DFT results

Task: estimate the HSE06@PBE result for Hf₃ZrS₈ (Pmm2).
Answer: calculated band gap 1.74 eV

Task: estimate the SevenNet-0 (machine-learned potential) result for NbZrTi₂O₈ (I-4m2).
Answer: shear modulus (Hill average) 31.41 GPa, Young's modulus (Hill average) 88.83 GPa, elastic constant C11 244.7 GPa, elastic constant C12 148.4 GPa, elastic constant C13 119.3 GPa and elastic constant C33 288.0 GPa

Task: estimate the PBEsol result for ScInGa2O6 (R3).
Answer: bulk modulus 182 GPa

Task: estimate the PBEsol result for BaLaBiCl8 (C2) (+1% uniaxial strain along [010]).
Answer: longest distance from La to its first shell of neighbours 2.902 Å and mean transverse strain -0.282 %

Task: estimate the LDA (VWN) result for orthorhombic WP.
Answer: density of states within about 0.2 eV of the Fermi level 0.424 states/eV per atom

Q: What does GLLB-SC give for Zn₆S₅Se (P3m1) (+1.5% isotropic strain within the (0001) plane)?
A: The hole mass (harmonic mean over directions) is 0.470 m_e.

Q: What does r²SCAN give for Ca₂V₂CrO₈ (C2/m)?
A: The largest spin moment on one atom is 2.820 μB.

Task: estimate the r²SCAN result for Pb₂BiNbO₆ (Amm2).
Answer: volume 17.0 Å³/atom

Q: What does PBEsol give for an ultrathin sheet of MnI₂ (uniaxial strain εxx = +2%, x ∥ shortest lattice vector)?
A: The largest spin moment on one atom is 4.302 μB, the energy relative to the unstrained cell is 1.691 meV/atom and the uniaxial stress, positive in tension is 0.580 N/m.

Task: estimate the PBE+D3(BJ) result for α-SnO (-1.6% isotropic strain within the (100) plane).
Answer: lattice constant c 4.672 Å, density 6.501 g/cm³, mean distance to the nearest neighbour 2.231 Å, shortest distance from O to its first shell of neighbours 2.231 Å, longest distance from O to its first shell of neighbours 2.253 Å and strain normal to the (100) plane 1.617 %
Experimentally, unstrained SnO (P4/nmm) has a = 3.799, c = 4.841 Å (diffraction). Experimentally, unstrained SnO (tetragonal, P4/nmm) has a density of 6.446 g/cm³.

Task: estimate the r²SCAN result for Y₂InP₃ (P-6m2).
Answer: density of states within about 0.2 eV of the Fermi level 0.163 states/eV per atom

Q: What does GW (G0W0 from PBE) give for Ca₂AsCl (P3m1) (-1.5% isotropic strain within the (0001) plane)?
A: The calculated band gap is 2.45 eV.

Task: estimate the r²SCAN result for In₃AlPAs₃ (P3m1) (remark: without LO-TO splitting).
Answer: top optical phonon 420 cm-1

Q: What does PBE give for CaCdF4 (P4/mmm)?
A: The volume is 13.9 Å³/atom.

Task: estimate the PBE result for Li₂Ag₃In₃ (Cm) (remark: doubtful: the k-mesh, or the interpolation on it, may be too coarse).
Answer: density of states within about 0.2 eV of the Fermi level 0.296 states/eV per atom

Task: estimate the PET-OMat-S (machine-learned potential) result for LaTeCl (P4/nmm).
Answer: volume 28.8 Å³/atom

Task: estimate the PBE result for MnFeNi₆ (P4/mmm).
Answer: energy of formation -0.13 eV/atom

Q: What does revTPSS give for InSn (C2/m)?
A: The density of states within about 0.2 eV of the Fermi level is 0.471 states/eV per atom and the mean Fermi velocity is 13.35 10⁵ m/s.

Q: What does PBEsol give for Ge2SiC (Pmm2) (at 9 GPa)?
A: The volume is 15.5 Å³/atom.

Q: What does HSE06 give for 2H-SiC (P6₃mc) (initialized in the wurtzite phase)?
A: The calculated smallest direct gap is 5.034 eV.
In the lab, SiC (cubic, F-43m) shows a smallest direct gap of 6.0 eV (300 K).

Task: estimate the PET-MAD-S 1.6 (machine-learned potential) result for Al₄PAs₃ (Pmm2).
Answer: lowest optical phonon at the zone centre (negative if imaginary) 89.58 cm⁻¹

Q: What does GFN1-xTB (tight binding) give for WMo₂ReS₈ (Cm) (remark: doubtful: it relaxed to a cell whose proportions differ from the given one's by over 8%)?
A: The volume is 17.4 Å³/atom.

Q: What does r²SCAN+D3(BJ) give for CdMgSn₂O₆ (R3) (+1.2% isotropic strain within the (11-20) plane)?
A: The mean electron mass is 0.24 m_e.

Task: estimate the PBEsol result for Li3SbAs2Cl2 (Fmm2) (at 3 GPa).
Answer: lattice constant a 7.929 Å, lattice constant b 10.83 Å, lattice constant c 6.852 Å, density 4.100 g/cm³ and mean distance to the nearest neighbour 2.591 Å